formula	symmetry	system	functional	remark	result	experiment
BN	F-43m	+3% uniaxial strain along [111], other dimensions held	DFT-HSE06	-	calculated smallest direct gap 9.642 eV	BN (hexagonal (h-BN), P63/mmc): smallest direct gap = 6.45 eV (film, doped, 300 K, photocurrent excitation spectroscopy)
α-SnO	P4/nmm	+1.5% biaxial strain in the (001) plane	PBE+D3(BJ)	without LO-TO splitting	top optical phonon 425 cm-1	-
In2PSb	P3m1, trigonal	-	PET-OMAD-S (machine-learned potential)	-	lowest optical phonon at the zone centre (negative if imaginary) 22.93 cm⁻¹	-
TaHfSe4	P-6m2, hexagonal	on the lattice of TaMoSe4	PBE+D3(BJ)	-	lowest optical phonon at the zone centre (negative if imaginary) 29.20 cm⁻¹	-
K2HF	P4/mmm, tetragonal	+1% biaxial strain in the (110) plane	DFT-r2SCAN	-	static permittivity 6.7	-
LuBa2Cu3O6	P4/mmm, tetragonal	+2.4% uniaxial strain along [001]	DFT-r2SCAN	-	mean transverse strain -0.316 %	-
GaNbS2Se2	P3m1, trigonal	-	PBE+D3(BJ)	-	density 5.457 g/cm³; mean distance to the nearest neighbour 2.497 Å; lattice constant a 3.398 Å; lattice constant c 11.71 Å; mean distance from the Ga site to its 6 nearest neighbours 2.535 Å	-
Ba2Y2Mn4O11	Cmmm	-	DFT-r2SCAN	-	net moment 0.84 μB/atom	-
SrCu2N2	P2/m, monoclinic	-	SevenNet-0 (machine-learned potential)	-	volume 14.3 Å³/atom	-
KScMg2F8	Cm, monoclinic	-	DFT-PBE	-	density 2.893 g/cm³; mean distance to the nearest neighbour 2.025 Å; lattice constant a 15.23 Å; lattice constant b 3.834 Å; lattice constant c 5.600 Å; β of the conventional cell 92.65 °	-
WN	P63mc	-1.2% biaxial strain in the (0001) plane	SCAN	-	volume 11.4 Å³/atom	unstrained WN (P-6m2): volume = 10.23 Å³/atom (diffraction)
Mn6SiSnC2	P4/mmm, tetragonal	-	DFT (LDA)	-	energy of formation -0.14 eV/atom	-
MgSn3O4	Pmm2, orthorhombic	at 4.5 GPa	rev-vdW-DF2	-	volume 15.8 Å³/atom	-
rock-salt hafnium(III) nitride	Fm-3m, cubic	-	DFT-r2SCAN	-	density of states within about 0.2 eV of the Fermi level 0.289 states/eV per atom; mean Fermi velocity 11.46 10⁵ m/s	-
Ta2NbVO10	Pm, monoclinic	+1.5% uniaxial strain along [001]	DFT-PBE	-	longest distance from Ta to its first shell of neighbours 2.292 Å; mean transverse strain -0.533 %	-
L10 AuCu	-	+0.5% biaxial strain in the (001) plane	DFT-PBEsol	-	density of states within about 0.2 eV of the Fermi level 0.296 states/eV per atom; mean in-plane stress, positive in tension 0.767 GPa	-
VCo3N	Pm-3m, cubic	-	revPBE	-	calculated band gap 0.00 eV	-
Zr3GeO8	Amm2, orthorhombic	-	DFT (LDA)	-	hole mass (harmonic mean over directions) 1.476 m_e	-
Au2I3	R-3c, rhombohedral	at 8 GPa	r2SCAN+D3(BJ)	-	density of states within about 0.2 eV of the Fermi level 0.674 states/eV per atom	-
ZnGeCl6	-	2D sheet, on the lattice of ZnGeBr6	DFT-PBE	-	lowest optical phonon at the zone centre (negative if imaginary) 39.09 cm⁻¹	-
Cs2PtAuO6	Fm-3m, cubic	at 15 GPa	PET-OMat-S (machine-learned potential)	-	volume 13.5 Å³/atom	-
LiPtCd2	Fm-3m, cubic	-	DFT-PBE	-	lowest optical phonon at the zone centre (negative if imaginary) 116.3 cm⁻¹	-
MoTaS4	P-6m2, hexagonal	-	DFT (LDA)	-	bulk modulus 68 GPa	-
Ag5CdSn2	Pmm2, orthorhombic	-1% uniaxial strain along [100]	DFT-PBEsol	-	longest distance from Cd to its first shell of neighbours 3.167 Å; mean transverse strain 0.430 %	-
AlInN2	P4/mmm	-	DFT-PBEsol	-	energy of formation -0.35 eV/atom	-
TaNbN2	P3m1, trigonal	+2% uniaxial strain along [11-20], other dimensions held	rSCAN	-	density of states within about 0.4 eV of the Fermi level 0.174 states/eV per atom; energy relative to the unstrained cell 7.973 meV/atom; uniaxial stress, positive in tension 12.21 GPa	-
As2FeAlO6	R3m	-	DFT-PBEsol	doubtful	hole mass (harmonic mean over directions) 2.971 m_e	-
titanium(III) nitride	-	-	DFT-PBEsol	-	elastic constant C44 171.7 GPa; Poisson's ratio (Hill average) 0.227; longitudinal speed of sound in a polycrystal 10.16 km/s; transverse speed of sound in a polycrystal 6.040 km/s; elastic Debye temperature 947.1 K	C44 = 163 GPa (cubic), Poisson's ratio = 0.25, longitudinal speed of sound = 9.4 km/s (Brillouin scattering), transverse speed of sound = 5.72 km/s (Brillouin scattering), Debye temperature = 636 K (B1, calorimetric, computed per mole of metal atoms, not per mole of all atoms, low-temperature specific heat)
TiGeSi2O8	P3m1	at 15 GPa	DFT (LDA)	-	hole mass (harmonic mean over directions) 1.691 m_e	-
PbSi7C4Ge4	P3m1, trigonal	-	DFT-PBEsol	doubtful	lattice constant c 26.91 Å	-
W2CoPt	Pmm2, orthorhombic	-	PET-OMat-S (machine-learned potential)	-	volume 14.5 Å³/atom	-
MnFe3Co2Ni2	Fmmm	-	DFT-PBE	-	volume 11.7 Å³/atom	-